Calculated properties

Nd2MnO4 (space group Fmmm)
functional: DFT (PBEsol)
volume: 12.6 Å³/atom

monoclinic B1 N2 Sc1 (space group Cm), -1% biaxial strain parallel to (001)
functional: DFT (PBE)
calculated smallest direct gap: 0.974 eV

tetragonal Ca1 O9 Ta2 Y2 (space group I4/mmm), 4 GPa
functional: mBJ
electron effective mass: 0.54 m_e

trigonal Cd4 Mg1 S6 Zn1 (space group P3m1), -2.4% biaxial strain parallel to (10-10)
functional: HSE06@PBE
calculated band gap: 2.32 eV

orthorhombic Nb1 O6 Pb1 Sn1 Zr1 (space group Imm2), under uniaxial strain of +1.5% in the [100] direction
functional: DFT (r2SCAN)
volume: 14.2 Å³/atom

antifluorite dimagnesium plumbide, under uniaxial strain of -3% in the [001] direction
functional: EAM (force field)
remark: without LO-TO splitting
highest zone-center phonon: 167 cm-1

tetragonal C2 Ta1 W1 (space group P4/mmm), +1.2% biaxial strain parallel to (100)
functional: DFT (PBE)
volume: 11.0 Å³/atom

orthorhombic Ba2 O6 Sn1 Ti1 (space group Pmm2)
functional: r²SCANh
calculated smallest direct gap: 3.668 eV

cubic O3 Pb1 Sb1 (space group Fm-3m)
functional: MACE-MPA-0 (machine-learned potential)
remark: doubtful
volume: 15.1 Å³/atom

monoclinic Ga1 In1 O3 (space group Cm), +1.2% biaxial strain parallel to (001)
functional: DFT (PBEsol)
volume: 12.3 Å³/atom
experimental value: unstrained Ga1 In1 O3 (P63/mmc): volume = 11.42 Å³/atom (diffraction)

S4 W1 Zr1, atomically thin sheet, constrained to the WMoS4 lattice
functional: DFT (PBE)
calculated band gap: 0.00 eV

monoclinic In6 Se7 (space group P2_1/m)
functional: DFT (PBEsol)
volume: 25.3 Å³/atom
experimental value: In6 Se7 (P21): volume = 25.55 Å³/atom (diffraction)